{"compound": "MgZnTe2", "space_group": "P3m1", "method": "PBE", "lowest zone-centre optic mode frequency (negative when imaginary) [cm^-1]": 29.61, "direction-averaged optical dielectric constant": 7.043, "directionally averaged long-wavelength refractive index": 2.654}
{"compound": "Li2Ag4ZnPb", "space_group": "R-3m", "system": "-3.6% biaxial strain in the (0001) plane", "method": "PBE", "theoretical electronic band gap [eV]": 0.00}
{"compound": "CdZn2O3", "space_group": "Imm2", "system": "+1.5% biaxial strain in the (001) plane", "method": "PET-MAD-S 1.6 (machine-learned potential)", "atomic volume [Å^3/atom]": 13.1}
{"compound": "half-Heusler lanthanum platinum bismuthide", "method": "PBE", "remark": "without LO-TO splitting", "highest optical phonon frequency at Γ [cm^-1]": 129}
{"compound": "MoCrO6", "space_group": "Amm2, No. 38", "method": "LAK", "average electron effective mass [m₀]": 0.98}
{"compound": "weberite-type Y3TaO7", "space_group": "C2221, No. 20", "system": "+1% axial strain in the [010] direction", "method": "PBEsol", "cell length a [Å]": 7.445, "unit-cell parameter b [Å]": 10.54, "c [Å]": 7.379, "mass per unit volume [g cm⁻³]": 6.418, "⟨dNN⟩ [Å]": 2.091, "shortest center-to-vertex distance in the Ta coordination polyhedron [Å]": 1.931, "measured": "Y3TaO7 (C2221): a = 7.424, b = 10.476, c = 7.452 Å (diffraction, on the paper's own axes)"}
{"compound": "Si3Ge5", "space_group": "Pm", "system": "-1% biaxial strain in the (010) plane", "method": "GFN1-xTB (tight binding)", "remark": "doubtful: the gap is so narrow that the bands may be crossed or inverted", "theoretical electronic band gap [eV]": 0.10}
{"compound": "Cu2IrGa", "space_group": "Fm-3m, No. 225", "method": "PET-OMat-S (machine-learned potential)", "elastic tensor component C11 [GPa]": 146.3, "elastic tensor component C12 [GPa]": 188.3, "elastic tensor component C44 [GPa]": 76.06}
{"compound": "TiSnS4", "space_group": "P-3m1, No. 164", "method": "HSE06", "theoretical lowest direct band-gap energy E_dir [eV]": 1.363}
{"compound": "B2 AuCd", "system": "under biaxial strain of +0.8% in the (001) plane", "method": "PBEsol", "mean density of states in a window of roughly ±0.2 eV centred on EF [states/eV per atom]": 0.241, "Fermi-surface average of vF [10⁵ m/s]": 15.18, "strain energy [meV atom⁻¹]": 0.159, "half-trace of the in-plane stress tensor (compression negative) [GPa]": 0.137}
{"compound": "Hf2Ti3CN4", "space_group": "R3m", "method": "MACE-MPA-0 (machine-learned potential)", "atomic volume [Å^3/atom]": 10.6}
{"compound": "monoclinic hafnia", "space_group": "P21/c, No. 14", "method": "PBEsol", "hole effective mass (harmonic mean over directions) [m₀]": 2.398}
{"compound": "Sn2GeSiS8", "space_group": "Pmmm, No. 47", "method": "r2SCAN", "atomic volume [Å^3/atom]": 21.4}
{"compound": "KLaZr2O6", "space_group": "Amm2", "method": "PBEsol", "lowest zone-centre optic mode frequency (negative when imaginary) [cm^-1]": -31.67}
{"compound": "K2TaNbO6", "space_group": "R3m, No. 160", "system": "under biaxial strain of +3% in the (0001) plane", "method": "PBE", "average electron effective mass [m₀]": 1.61}
{"compound": "W3MoSe4Te4", "space_group": "Pmm2, No. 25", "system": "+3% biaxial strain in (010), no Poisson relaxation", "method": "PBE+D3(BJ)", "theoretical electronic band gap [eV]": 0.59}
{"compound": "SnGe4Si", "space_group": "P3m1, No. 156", "system": "under biaxial strain of -1.5% in the (11-20) plane", "method": "GFN1-xTB (tight binding)", "atomic volume [Å^3/atom]": 24.7}
{"compound": "MgCdSn2P4", "space_group": "I-4, No. 82", "method": "PBEsol", "theoretical electronic band gap [eV]": 0.87}
{"compound": "HfGeO4 (hafnium germanate)", "space_group": "Cmmm, No. 65", "method": "SevenNet-0 (machine-learned potential)", "formation energy [eV atom⁻¹]": -2.56}
{"compound": "BaPd2As2", "space_group": "C2/m, No. 12", "system": "in the BaNi2As2 lattice", "method": "RPBE", "mean density of states in a window of roughly ±0.2 eV centred on EF [states/eV per atom]": 0.757}
{"compound": "HfZr3O8", "space_group": "P-4m2, No. 115", "method": "PBE", "remark": "doubtful", "hole effective mass (harmonic mean over directions) [m₀]": 1.550}
{"compound": "Zn2In3AlO8", "space_group": "R-3m, No. 166", "method": "PBEsol", "remark": "doubtful", "hole effective mass (harmonic mean over directions) [m₀]": 1.315}
{"compound": "HgZnS2", "space_group": "P3m1", "system": "-1% biaxial strain in the (11-20) plane", "method": "PBEsol", "theoretical lowest direct band-gap energy E_dir [eV]": 0.402}
{"compound": "Li2Y", "space_group": "Fd-3m, No. 227", "method": "LDA", "compression modulus [GPa]": 28}
{"compound": "AgCu2Sn", "space_group": "R3m, No. 160", "method": "PBEsol", "cell length a [Å]": 4.431, "c [Å]": 21.81, "mass per unit volume [g cm⁻³]": 9.501, "⟨dNN⟩ [Å]": 2.615}
{"compound": "Ge2N2O", "space_group": "Imm2, No. 44", "system": "-3% axial strain in the [010] direction", "method": "PBE", "atomic volume [Å^3/atom]": 14.0, "measured": "unstrained Ge2N2O (Cmc21): volume 13.68 Å³/atom (diffraction)"}
{"compound": "α-magnesium chloride", "space_group": "R-3m, No. 166", "system": "+2.4% biaxial strain in (0001), no Poisson relaxation", "method": "GW (G0W0@PBE)", "theoretical lowest direct band-gap energy E_dir [eV]": 7.856, "measured": "unstrained MgCl2 (R-3m): band gap 9.2 eV"}
{"compound": "ZnIn2S4", "space_group": "Aem2", "method": "r2SCAN", "atomic volume [Å^3/atom]": 24.1, "measured": "ZnIn2S4 (R3m): volume 22.90 Å³/atom (diffraction)"}
{"compound": "Ni4Ag3In3", "space_group": "P2/m", "system": "+1.5% biaxial strain in the (100) plane", "method": "MACE-MPA-0 (machine-learned potential)", "strain energy [meV atom⁻¹]": 3.980, "half-trace of the in-plane stress tensor (compression negative) [GPa]": 2.386}
{"compound": "TiWSn6", "space_group": "C2/m, No. 12", "method": "PBEsol", "remark": "doubtful: it includes the strain energy of another functional's geometry", "formation energy [eV atom⁻¹]": 0.28}
{"compound": "LaHfNO2", "space_group": "Pmma", "method": "PBEsol", "theoretical electronic band gap [eV]": 1.28, "measured": "LaHfNO2 (Pnma): band gap 3.35 eV"}
{"compound": "In3GaAl2As6", "space_group": "P3m1, No. 156", "system": "in the In3GaAl2P6 lattice", "method": "PBEsol", "hole effective mass (harmonic mean over directions) [m₀]": 0.144}